Computed values

Calculations on SiC: 4H-SiC with 1 B and 1 N added, and 1 C removed, structure ab6cea with PBEsol yield an E − E_initial of -1.48 eV. With r2SCAN, we obtain for zircon-type ScPO4 (I41/amd) a cell volume per atom of 10.5 A^3/atom. In the lab, ScPO4 (I41/amd) shows a volume of 10.50 Å³/atom (diffraction). Calculations on InGaTeO6 (P312) with HSE06 yield a calculated bandgap energy of 3.43 eV. Calculations on Y2Te3 (C2/m, #12) with DD-r2SCANH with spin-orbit coupling yield an offset of the lowest direct gap above the band gap computed with DD-r²SCANH of 0.89 eV.